DFT results

According to PBEsol, zinc telluride has a lattice parameter a of 6.057 angstrom, a mass density of 5.767 g/cc, an average distance from each atom to its closest neighbor of 2.623 angstrom and an average bond length from Zn to its 4 closest atoms of 2.623 angstrom. When it is measured, a = 6.101 Å and the density is 5.7 g/cm³ (300 K). According to PBEsol, a tantalum phosphide(11-20) slab [P-6m2] (d_slab = 8.2 Å) has a surface energy σ of 2.8 J/m^2. According to LDA, a neutral Fe vacancy in epsilon-FeSi [P213] (32-atom cell) (remark: doubtful: the moment doesn't fit the electron count, so bands are partly filled on this k-mesh) has a total spin moment per cell of 1.816 Bohr magnetons and a largest local spin magnetic moment μ_spin of 0.428 Bohr magnetons. According to PET-OMat-S (machine-learned potential), the (110) surface of WMoGe2Si2 [C2/m] (12.2 Å film) has a surface energy σ of 1.7 J/m^2. According to rev-vdW-DF2, N substituting for O (2-fold site) in MoO3-II [P21/m] (16.7% N) has a total spin moment per cell of 0.999 Bohr magnetons and a largest local spin magnetic moment μ_spin of 0.543 Bohr magnetons. According to PBEsol, Mn substituting for W (site 1 of 2) in TaW2Mo2C5 [P3m1] (25% Mn) has a mean density of states in a window of roughly ±0.4 eV centred on EF of 0.345 states/eV per atom. At the PBEsol level, In2GaAlSb4 [P-4m2] shows an elastic stiffness coefficient c33 of 67.56 GPa, an elastic stiffness coefficient c44 of 30.88 GPa, a Poisson's ratio (Hill) of 0.281 and a HV (empirical estimate) of 3.611 GPa. At the LDA level, PbAs2Se2Te2 [R-3m] (remark: doubtful: it includes the strain energy of another functional's geometry) shows an E_form of -0.1 eV/atom. At the PBE+D3(BJ) level, a two-dimensional (2D) nanosheet of BiSb3Te6 [Pm] (2L) shows a cleavage energy Ecl of 0.5 J/m^2. At the PBEsol level, HfMoCN [P3m1] shows an E_form of -0.7 eV/atom. According to PBEsol, S substituting for I in KI [Immm] (under -2.25% of biaxial strain in the (110) plane, 1 in 16) has a lattice parameter a of 4.849 angstrom, a b of 5.003 angstrom, a cell length c of 6.857 angstrom, a mean distance between the dopant and its 6 nearest neighbours of 3.336 angstrom and a relative change in mean atomic volume of -0.450 %. According to PBEsol, molybdenum has a mean density of states in a window of roughly ±0.2 eV centred on EF of 0.625 states/eV per atom and an avg. Fermi velocity vF of 8.000 10⁵ m/s. At the PBEsol level, Al2Cu [Cmcm] shows a theoretical E_gap of 0.0 eV. In experiments on Al2Cu (Al2Cu type, I4/mcm), the band gap is 0 eV (a metal, no gap). At the PBEsol+D3 level, NaBiO2 [C2/c] shows a theoretical E_gap of 1.1 eV. At the PBE0@PBE level, a two-dimensional (2D) nanosheet of Hf3ZrS8 [P-3m1] (1-layer slab) shows a theoretical smallest direct gap of 2.778 eV. According to vdW-DF-cx, YRu3B2 [P6/mmm] has a mean density of states in a window of roughly ±0.4 eV centred on EF of 0.644 states/eV per atom. At the PBE level, a neutral chromium monovacancy in HfNbCrN3 [P3m1] (calculated in a cell of 24 atoms) shows a mean density of states in a window of roughly ±0.4 eV centred on EF of 0.275 states/eV per atom. According to PBE, Bi4PO4Cl [C2/m] has a lattice parameter a of 12.60 angstrom, a b of 3.883 angstrom, a cell length c of 8.138 angstrom, a mass density of 8.237 g/cc, an average distance from each atom to its closest neighbor of 2.403 angstrom and a β angle of the conventional unit cell of 102.0 degrees. According to LDA, Bi substituting for Sn (site 1 of 3) in SnSiC2 [P3m1] (1 in 9) (remark: doubtful) has a total spin moment per cell of 0.007 Bohr magnetons and a largest local spin magnetic moment μ_spin of 0.001 Bohr magnetons. At the PBEsol level, Ba3TaNbO8 [R3m] (remark: doubtful) shows a hole conductivity effective mass (directional harmonic mean) of 2.207 m_e. At the r2SCAN level, alpha-thorium disilicide shows a lattice parameter a of 4.141 angstrom and a cell length c of 14.37 angstrom. In the lab, it shows a = 4.13, c = 14.35 Å (ThSi2 type). At the r²SCAN+D3(BJ) level, W2MoS5Se [Cm] shows a V/N of 18 Å³ per atom. According to MACE-MPA-0 (machine-learned potential), silica [Cc] has a V/N of 16 Å³ per atom. In experiments on it, the volume is 14.65 Å³/atom (diffraction). At the PBE+D3(BJ) level, the (110) surface of In4AlN5 [C2/m] (6.1 Å film) shows a WF of 4.7 eV.